DFT results

BaSi₂ (P6/mmm, No. 191) (-1% uniaxial strain along [11-20]) was studied in DFT-r2SCAN, where its calculated Eg equals 0.00 eV. Experiment gives unstrained BaSi2 (phase not stated) a band gap of 1.3 eV (approximate value).

GaZnPO (Pca2₁, No. 29) was studied in r²SCAN0, where its calculated Eg equals 2.95 eV.

Ga₂CaSi₂ (P6₃/mmc, No. 194) (on the lattice of CaAl2Si2) was studied in DFT (LDA), where its calculated Eg equals 0.00 eV.

Within DFT-PBEsol, CdCa₂AsSb (Cmc2₁, No. 36) is found to have a calculated Eg of 0.72 eV.

Within PBE0, CsI (Fm3̄m, No. 225) is found to have a calculated Eg of 5.56 eV. Experiment gives CsI (phase not stated) a band gap of 6.2 eV (Tl-activated, approximate).

Within DFT-HSE06, Y₂SeS₂ (C2/m, No. 12) is found to have a calculated Eg of 2.15 eV.

NiHf₂Si₂ (Immm, No. 71) was studied in r²SCAN+rVV10, where its calculated Eg equals 0.00 eV.

Ag₂SrGeS₄ (I222, No. 23) was studied in DFT (LDA), where its calculated Eg equals 0.26 eV. When Ag2SrGeS4 (tetragonal Ag2BaGeS4 type, I-42m) is measured, the band gap is 1.73 eV (powder, diffuse reflectance).

Within DFT-r2SCAN, TlCaSbBr₂Cl₄ (C2, No. 5) (+1.5% uniaxial strain along [001]) is found to have a calculated Eg of 3.21 eV.

LaSeF (P6₃mc, No. 186) was studied in DD-r²SCANH, where its calculated Eg equals 4.23 eV. In the lab, LaSeF (P4/nmm) shows a band gap of 2.3 eV (powder, diffuse reflectance).

Within DFT-HSE06, Rb2SrCd2O4 (C2/m) (on the lattice of Rb2BaCd2O4) is found to have a calculated Eg of 2.54 eV.

Within MS1, MgCN2 (R-3m) (-3% uniaxial strain along [11-20]) is found to have a calculated Eg of 4.16 eV.